Simulation summary

Calculations on body-centered cubic barium with AM05 yield a longitudinal acoustic velocity (v$_L$) of 2.10 km/s, a shear wave velocity of 1.25 km/s and a Debye temp. of 99.4 K. Experiment gives Ba (Im-3m) a longitudinal speed of sound of 2080 m/s (295 K), a transverse speed of sound of 1.28 km/s and a Debye temperature of 110 K (compiled low-temperature limit). Calculations on BaGa2Si2O8 (C2/c) with revPBE yield an ε(0) of 9.0. Measurements on BaGa2Si2O8 (phase not stated) find a static permittivity of 7.6 (ceramic, microwave frequency). With PBE+D3, we obtain for chalcopyrite silver gallium sulfide (remark: the highest of several in any direction) a LO phonon frequency at Γ of 383 1/cm. With G0W0 from HSE06, we obtain for hexagonal B1 In2 O12 P3 (#176) (on the r2SCAN structure) a calculated VBM–CBM gap of 7.99 eV. With r2SCAN+rVV10, we obtain for orthorhombic Cs2 Ge3 Se8 Zn1 (#19) a calculated lowest direct bandgap of 1.71 eV. Experimentally, it has a band gap of 2.31 eV (orthorhombic). With LAK, we obtain for MAX-phase Ti$_2$GaN a lattice constant a of 3.021 angstrom and a length of lattice vector c of 13.418 angstrom. In the lab, it shows a = 3.003 Å (hexagonal). Calculations on luberoite (Pt$_5$Se$_4$) with B3LYP yield an E$_f$ of -0.41 eV atom⁻¹. Experimentally, it has a formation enthalpy of -0.2795 eV/atom (monoclinic, 298 K). Calculations on orthorhombic neodymium scandate (#62) with r2SCAN0 (remark: 4f levels left out) yield a calculated VBM–CBM gap of 7.33 eV. Experiment gives NdScO3 (Pnma) an optical gap of 5.52 eV (extrapolated as a direct edge, at an unstated temperature, by spectroscopic ellipsometry, on a film). With HSE06+D3, we obtain for alpha-germanium selenide (remark: D3 may have made this false; of the electrons alone, at long wavelengths) an optical refractive index of 3.59 and a birefringence of 0.163. Experiment gives it a refractive index of 4.25 (at 589 nm). With SCAN, we obtain for cubic Ag1 Br6 Cs2 Tl1 (#225) a lattice constant a of 11.113 angstrom. In the lab, it shows a = 11.08 Å. With HSE06, we obtain for defect chalcopyrite HgIn$_2$Te$_4$ (#82) an E$_f$ of -0.43 eV atom⁻¹. Calculations on Ba3GeS5 (Pnma) with PBE yield a lattice constant a of 12.153 angstrom, a unit-cell parameter b of 9.608 angstrom and a length of lattice vector c of 8.738 angstrom. Experiment gives Ba3GeS5 (Pnma) a = 12.053, b = 9.55, c = 8.598 Å (296 K, diffraction, on the paper's own axes). Calculations on CsInTe2 (C2/c) (on the r2SCAN+rVV10 structure) with G0W0 from r2SCAN, plus r2SCAN's shift by spin-orbit coupling yield a calculated lowest direct bandgap of 2.62 eV. With HSEsol, we obtain for HfB2O5 (P21/c) an elastic stiffness c33 of 479 GPa, an elastic stiffness c44 of 165 GPa and an elastic stiffness c66 of 142 GPa. With PBE, we obtain for cubic copper aluminate (#227) an E$_f$ of -2.23 eV atom⁻¹. As measured, it has a formation enthalpy of -1824 kJ/mol (powder, DSC of the reaction with CO). With rVV10, we obtain for tetragonal Na2 O1 Sb2 Ti2 (#139) a spin moment of titanium of 0.30 Bohr magnetons.